Simulation summary

MgCu2-type lanthanum dialuminide
functional: r²SCAN
bulk modulus B: 71 GPa
lab value: bulk modulus 69 GPa

rutile-type zinc(II) fluoride, using the r²SCAN-relaxed structure
functional: GGA-PBEsol
remark: on the structure from r²SCAN, of the electrons alone, at long wavelengths
optical refractive index: 1.62
n_max − n_min: 0.0337
lab value: refractive index 1.497 (rutile, single crystal)

barium zinc oxysulfide (BaZnOS) (Cmcm)
functional: r2SCAN+rVV10
unit-cell edge length a: 3.939 Å
cell length b: 12.813 Å
length of lattice vector c: 6.090 Å
lab value: a = 3.962, b = 12.854, c = 6.117 Å (240 K, diffraction, on the paper's own axes)

A15 Nb3Ge (Pm-3n)
functional: OFR2
average volume per atom: 16.8 A^3/atom
lab value: volume 17.25 Å³/atom (diffraction)

β-germanium disulphide (P21/c)
functional: HSE06
formation energy: -0.40 eV/atom
lab value: formation enthalpy -125 kJ/mol, or -0.431 eV per atom (at 298 K, by fluorine bomb calorimetry)

FeSi-type RuGe
functional: vdW-DF-cx
formation energy: -0.29 eV/atom

InPS4 (I-4)
functional: revPBE
formation energy: -0.34 eV/atom

monoclinic TaNi3
functional: r²SCAN
unit-cell edge length a: 4.505 Å
cell length b: 5.081 Å
length of lattice vector c: 8.575 Å
β: 100.83 deg
lab value: a = 4.532, b = 5.125, c = 8.632 Å (quoted cell, on the paper's own axes)

pyrochlore yttrium dititanate
functional: HSE06+D3
calculated minimum direct band gap: 4.61 eV

CdCl2-type nickel dichloride
functional: rVV10
unit-cell edge length a: 3.504 Å
length of lattice vector c: 16.893 Å
lab value: a = 3.48 Å

NaMnF3 (Pnma)
functional: HSE06+D3
remark: in its own antiferromagnetic order
magnetic moment per atom: 0.00 μB/atom

hcp holmium
functional: MS2
elastic modulus C33: 92.3 GPa
elastic modulus C44: 28.8 GPa
elastic modulus C66: 28.9 GPa
lab value: C33 79.6 GPa (hexagonal, single crystal, 298 K), C44 25.9 GPa (295 K, measured values compiled by Hearmon)

Ba6SbB3S12 (P21/c)
functional: r2SCAN+rVV10
average volume per atom: 25.4 A^3/atom
lab value: volume 25.59 Å³/atom (293 K, diffraction)

strontium boride (SrB6) (Pm-3m)
functional: r²SCAN
unit-cell edge length a: 4.189 Å
lab value: a = 4.198 Å

rock-salt barium monosulfide
functional: revPBE+D3
calculated energy gap: 2.30 eV
lab value: band gap 3.8 eV (rock salt, indirect)

alpha-trilithium nitride, using the r²SCAN-relaxed structure
functional: r2SCAN0
calculated energy gap: 2.94 eV
lab value: band gap 2.2 eV (300 K)

Dy-211 (BaDy2CuO5)
functional: PBE0
formation energy: -2.86 eV/atom

cobalt triantimonide skutterudite
functional: RPBE
bulk modulus B: 78 GPa
lab value: bulk modulus 90 GPa (skutterudite)

tantalum(III) chloride (TaCl3) (C2/m)
functional: r2SCAN+D4
spin contribution to the Ta magnetic moment: 0.00 μ_B

cobalt gallate (CoGa2O4) (Imma)
functional: vdW-DF2
remark: in its own antiferromagnetic order
magnetic moment per atom: 0.00 μB/atom

PbSiO3 (P2/c)
functional: optB86b-vdW
average volume per atom: 14.9 A^3/atom
lab value: volume 14.79 Å³/atom (diffraction)

AlTi4N3 (P63/mmc)
functional: HSEsol
average volume per atom: 10.9 A^3/atom
lab value: volume 11.33 Å³/atom (diffraction)

ScAg2 (I4/mmm)
functional: r2SCAN0
average volume per atom: 18.5 A^3/atom

rutile iron difluoride
functional: HSEsol
calculated energy gap: 3.44 eV

CaZn2N2 (P-3m1)
functional: rev-vdW-DF2
formation energy: -0.52 eV/atom

CsTbCdSe3 (Cmcm)
functional: r2SCANh
formation energy: -1.66 eV/atom

cobalt monoboride (CoB) (Pnma)
functional: PBE0
formation energy: -0.04 eV/atom

2H-WSe2 (P63/mmc)
functional: revPBE
remark: it relaxed far from the starting structure
formation energy: -0.51 eV/atom
lab value: formation enthalpy -185.3 kJ/mol (298 K)

defect chalcopyrite zinc gallium sulfide (I-4), using the r²SCAN-relaxed structure
functional: G0W0@r2SCAN, plus r2SCAN's shift by spin-orbit coupling
calculated energy gap: 3.96 eV

RbBa2P5O15 (Pc)
functional: revPBE
average volume per atom: 16.7 A^3/atom
lab value: volume 14.94 Å³/atom (173 K, diffraction)

rhombohedral caesium germanium chloride (R3m)
functional: rev-vdW-DF2
unit-cell edge length a: 7.572 Å
length of lattice vector c: 9.379 Å

YCu2 (Imma)
functional: PET-MAD (a learned potential that was trained on r2SCAN), at its own relaxed structure and not DFT's
average volume per atom: 17.6 A^3/atom
lab value: volume 18.07 Å³/atom (diffraction)